According to HSEsol, cubic O6Pb2ScTa has a theoretical bandgap energy of 3.98 eV.
According to GGA-PBEsol, CdZnSn2O6 (R3) has a theoretical bandgap energy of 1.19 eV.
According to GGA-PBEsol, InGaNAs (Pm) (+1% uniaxial strain along [010]) has a theoretical bandgap energy of 0.00 eV.
At the GGA-PBE level, Co2PtSi6 (#71) (on the lattice of Co2NiSi6) shows a theoretical bandgap energy of 0.00 eV.
At the HSE06@PBE level, ZnSnO3 (C2/m) (+2% uniaxial strain along [010]) shows a theoretical bandgap energy of 2.50 eV. Experiment gives unstrained ZnSnO3 (R-3) an optical gap of 3.7 eV (at an unstated temperature, by optical absorption).
At the HSE06@PBE level, La3NbO7 (#63) (+2.4% uniaxial strain along [100]) shows a theoretical bandgap energy of 4.83 eV. As measured, unstrained La3NbO7 (phase not stated) has a band gap of 3.9 eV (powder).
According to HSE06, SiGe (Cm) has a theoretical bandgap energy of 1.10 eV. In the lab, Si0.5Ge0.5 (alloy, amorphous) shows an optical gap of 1.45 eV (film, hydrogenated a-Si,Ge:H, about 50 at.% Ge, glow discharge, Tauc plot).
According to HSE06@PBE, AlInN2 (#156) (-0.75% biaxial strain in the (0001) plane) has a theoretical bandgap energy of 2.13 eV. When Al0.5In0.5N (alloy, wurtzite, P63mc) is measured, the optical gap is 2.56 eV (film, sputtered on sapphire, degenerate n-type 10^20-10^21 cm-3, Burstein-Moss shifted).
According to HSE06, O6SnSr2Ti (#225) (+2% biaxial strain in the (001) plane) has a theoretical bandgap energy of 4.59 eV.
According to PW91, NbS4Ta (#187) has a theoretical bandgap energy of 0.00 eV.
According to r²SCAN, ilmenite-type LiNbO3 (-2.25% biaxial strain in the (0001) plane) has a theoretical bandgap energy of 4.34 eV. Experimentally, unstrained LiNbO3 (R3c) has a band gap of 3.95 eV (optical absorption).
At the HSE06@PBE level, wurtzite AlN (P63mc) shows a theoretical bandgap energy of 5.39 eV. Experiment gives it a band gap of 6.2 eV (wurtzite, 298 K).
According to PW91, CHfMoN (#174) has a theoretical bandgap energy of 0.00 eV.
According to HSE06, a sheet of HfSnS2Se2 has a theoretical bandgap energy of 0.20 eV.
According to GW (G0W0 from PBE), ScTaO4 (P-4m2) (at 8 GPa) has a theoretical bandgap energy of 3.80 eV.
According to GGA-PBE, monoclinic Ga2O3 has a theoretical bandgap energy of 2.20 eV. As measured, it has a band gap of 4.9 eV (direct).